[DFT-LDA] Cu2Ru (space group I4/mmm): atomic volume = 11.8 Å³/atom
[PET-MAD-S 1.6 (machine-learned potential)] CdCoB2 (space group Amm2): atomic volume = 10.8 Å³/atom
[GGA-PBE] CsCl-type RuSi (space group Pm-3m), at p = 6 GPa: atomic volume = 12.4 Å³/atom
[GGA-PBE] Zn5Cu4Ni (space group P4/mmm), (001) biaxial strain, ε = +1.6%: atomic volume = 12.9 Å³/atom
[PET-OMAD-S (machine-learned potential)] Cd5ZnTe6 (space group P3m1): atomic volume = 33.2 Å³/atom
[GGA-PBEsol] Zr3Al3C5 (space group P63/mmc), -3% biaxial strain in the (10-10) plane: atomic volume = 11.5 Å³/atom
[PET-MAD-S 1.6 (machine-learned potential)] SnZnAu2S4 (space group I-42m): atomic volume = 22.4 Å³/atom
[DFT-LDA] Sn4SSe3 (space group Pm): atomic volume = 24.6 Å³/atom
[GGA-PBE] V3Mn (space group Cmmm), +2.4% uniaxial strain along [001]: atomic volume = 12.7 Å³/atom
[Stillinger-Weber (force field)] ZnCd3S3Se (space group Pm), uniaxial strain ∥ [010]: +0.75%: atomic volume = 24.4 Å³/atom
[vdW-DF-cx] AgCu2Au (space group P3m1): atomic volume = 14.7 Å³/atom
[GGA-PBEsol] ZnHgCdTe3 (space group P3m1): atomic volume = 32.0 Å³/atom
[PET-OMat-S (machine-learned potential)] GaBAsSb (space group R3m): atomic volume = 21.0 Å³/atom
[PET-OMAD-S (machine-learned potential)] GaP (space group P63/mmc): atomic volume = 16.7 Å³/atom [lab value: GaP (F-43m): volume 20.24 Å³/atom (diffraction)]
[MACE-MPA-0+D3(BJ) (machine-learned potential)] SnSb2O6 (space group R3), +0.5% uniaxial strain along [11-20]: atomic volume = 15.0 Å³/atom
[PET-OMAD-S (machine-learned potential)] Al2Nb (space group I4/mmm), at p = 6 GPa: atomic volume = 15.5 Å³/atom
[GFN1-xTB (tight binding)] ZrSe3 (space group P21/m), uniaxial strain ∥ [010]: -1%: atomic volume = 21.9 Å³/atom [lab value: unstrained ZrSe3 (P21/m): volume 23.74 Å³/atom (diffraction)]
[MACE-MPA-0 (machine-learned potential)] TaW2 (space group Fmmm), -1.2% uniaxial strain along [001]: atomic volume = 16.7 Å³/atom
[GGA-PBEsol] Hg2STe (space group P4/nmm), at 3 GPa: atomic volume = 23.2 Å³/atom
[r²SCAN] AuCuSnBi (space group P3m1): atomic volume = 22.2 Å³/atom
[DFT-LDA] TaAlSn2O6 (space group P4/mmm): atomic volume = 11.7 Å³/atom
[GGA-PBEsol] CsCl-type CaHg (space group Pm-3m): atomic volume = 26.0 Å³/atom
[PET-MAD-S 1.6 (machine-learned potential)] Tl3SbTe3 (space group R3m): atomic volume = 37.2 Å³/atom
[GFN1-xTB (tight binding)] moissanite-6H (SiC), (0001) biaxial strain, ε = -1.6%: atomic volume = 11.0 Å³/atom [lab value: unstrained SiC (6-layer polytype, P63mc): volume 10.36 Å³/atom (diffraction)]